r2SCAN+SOC run on trigonal Zr3SSe3Te2 in P3m1, no. 156, point defect Sb(Te) (site 1 of 2), site fraction 1/8 finished: N(E) within ~0.4 eV of E_F = 0.222 states/eV per atom
PBEsol run on tetragonal Cr2LaSiGeC in P4mm, no. 99 finished: N(E) within ~0.4 eV of E_F = 0.728 states/eV per atom, spin polarization near E_F = 4.55 %, maximum spin magnetic moment on a single atom = 0.288 μB, E_mix (ref. LaCr2Si2C and LaCr2Ge2C, both P4/mmm) = -1.267 meV/atom
HSE06 run on spinel Sn3N4 in Fd-3m finished: calculated VBM–CBM gap = 1.77 eV; vs measured: band gap = 1.6 eV (powder, soft X-ray absorption and emission spectroscopy)
r2SCAN+SOC run on cubic Rh3Ti5 in Im-3m, no. 229, neutral point defect Rh(Ti) (next to 8 Ti), Rh-rich case, periodic cell with 32 atoms (remark: doubtful: it includes the strain energy of another functional's geometry) finished: formation energy = -2.59 eV
r2SCAN run on orthorhombic VUC2 in Pnma, no. 62, neutral point defect Va(U), supercell size: 32 atoms (remark: doubtful: the average over energy may be far from the value at the Fermi level itself, and can even change the other way) finished: N(E) within ~0.4 eV of E_F = 0.843 states/eV per atom
HSE06 run on monoclinic Cu2RuO5 in C2/m, no. 12, neutral point defect Vac(O) (1-fold site), supercell size: 32 atoms finished: N(E) within ~0.4 eV of E_F = 0.273 states/eV per atom
PBEsol run on Sb4STe5, As substituting for Te (site 3 of 3) in a sheet, 1 in 10 (remark: doubtful) finished: substitution energy = 0.75 eV
HSE06 run on orthorhombic SrSeO4 in Cmcm, no. 63, (1 0 0) slab, 11.2-Å-thick slab finished: E_surf = 0.25 J/m^2